Calculated properties

| compound | symmetry | system | measured | functional | remark | result |
|---|---|---|---|---|---|---|
| trigonal InAl<sub>2</sub>P<sub>2</sub>As | #156 | - | - | mBJ | - | calculated largest energy gap near the Fermi level 2.116 eV; calculated ε(lowest unoccupied) − ε(highest occupied) 2.116 eV |
| monoclinic HfGeO<sub>4</sub> | #15 | neutral Ge vacancy defect (v<sub>Ge</sub>), simulation box of 24 atoms | - | HSE06@PBE | - | calculated largest energy gap near the Fermi level 3.414 eV; calculated ε(lowest unoccupied) − ε(highest occupied) 2.106 eV; M<sub>tot</sub> per cell 4 Bohr magnetons; maximum spin magnetic moment on a single atom 0.451 Bohr magnetons |
| monoclinic tin silicide SnSi<sub>5</sub> | #12 | Ge replacing Sn (Ge<sub>Sn</sub>), 1 in every 6 substituted | - | HSE06@PBE | - | calculated largest energy gap near the Fermi level 0.725 eV; calculated ε(lowest unoccupied) − ε(highest occupied) 0.725 eV |
| HfZrO4 | P21 | - | - | PW91 | - | calculated largest energy gap near the Fermi level 3.653 eV; calculated ε(lowest unoccupied) − ε(highest occupied) 3.653 eV |
| trigonal SnSi<sub>5</sub>C<sub>6</sub> | #156 | Al replacing Si (Al<sub>Si</sub>) (site 5 of 5), 1 in every 15 substituted | - | RPBE | - | calculated largest energy gap near the Fermi level 1.416 eV; calculated ε(lowest unoccupied) − ε(highest occupied) 0.000 eV |
| monoclinic Hg<sub>3</sub>S<sub>2</sub>Te | #5 | - | - | HSE06@PBE | - | calculated largest energy gap near the Fermi level 1.107 eV; calculated ε(lowest unoccupied) − ε(highest occupied) 1.107 eV |
| orthorhombic Zr<sub>3</sub>GeO<sub>8</sub> | #65 | In replacing Zr (In<sub>Zr</sub>) (site 1 of 2), 1 in every 12 substituted | - | r2SCAN | - | calculated largest energy gap near the Fermi level 2.945 eV; calculated ε(lowest unoccupied) − ε(highest occupied) 0.000 eV |
| monoclinic ordered AlP<sub>0.75</sub>Sb<sub>0.25</sub> | #8 | - | - | PBE0@PBE | - | calculated largest energy gap near the Fermi level 1.964 eV; calculated ε(lowest unoccupied) − ε(highest occupied) 1.964 eV |
| orthorhombic Al<sub>3</sub>BN<sub>4</sub> | #36 | Fe replacing Al (Fe<sub>Al</sub>) (site 2 of 2), 1 in every 18 substituted | - | B3LYP | - | calculated largest energy gap near the Fermi level 3.280 eV; calculated ε(lowest unoccupied) − ε(highest occupied) 3.280 eV; M<sub>tot</sub> per cell 5 Bohr magnetons; maximum spin magnetic moment on a single atom 3.549 Bohr magnetons |
| CsBe2BO3F2 | R32 | Cl substituting for O, 1 in 12 | undoped CsBe2BO3F2 (R32): optical gap 8.23 eV (UV absorption edge) | PBEsol | - | calculated largest energy gap near the Fermi level 5.747 eV; calculated ε(lowest unoccupied) − ε(highest occupied) 0.000 eV |
| hexagonal TiSiC<sub>2</sub> | #186 | As replacing C (As<sub>C</sub>) (next to 1 Si and 3 Ti), 1 in every 16 substituted | - | PBEsol | doubtful: the moment doesn't fit the electron count, so bands are partly filled on this k-mesh | calculated largest energy gap near the Fermi level 0.346 eV; calculated ε(lowest unoccupied) − ε(highest occupied) 0.000 eV |
| monoclinic TiSiO<sub>4</sub> | #4 | - | - | HSE03 | - | calculated largest energy gap near the Fermi level 5.615 eV; calculated ε(lowest unoccupied) − ε(highest occupied) 5.615 eV |
| In<sub>2</sub>Al<sub>2</sub>Se<sub>3</sub>Te<sub>3</sub> | - | ultrathin sheet | - | PBE | - | calculated largest energy gap near the Fermi level 0.256 eV; calculated ε(lowest unoccupied) − ε(highest occupied) 0.256 eV |
| monoclinic ordered Ge<sub>0.25</sub>Si<sub>0.75</sub>O<sub>2</sub> | #5 | neutral Ge-on-Si antisite (Ge<sub>Si</sub>) (site 1 of 2), simulation box of 24 atoms | - | PBE0@PBE | - | calculated largest energy gap near the Fermi level 7.353 eV; calculated ε(lowest unoccupied) − ε(highest occupied) 7.353 eV |
| orthorhombic tin bromide SnBr<sub>2</sub> | #62 | - | band gap 3.5 eV (single crystal, 300 K, optical absorption) | rev-vdW-DF2 | - | calculated largest energy gap near the Fermi level 2.400 eV; calculated ε(lowest unoccupied) − ε(highest occupied) 2.400 eV |
| monoclinic GeSi<sub>2</sub>O<sub>6</sub> | #5 | Al replacing Si (Al<sub>Si</sub>), 25% Al doping | - | HSE06 | - | calculated largest energy gap near the Fermi level 4.806 eV; calculated ε(lowest unoccupied) − ε(highest occupied) 0.000 eV; M<sub>tot</sub> per cell 1 Bohr magnetons; maximum spin magnetic moment on a single atom 0.246 Bohr magnetons |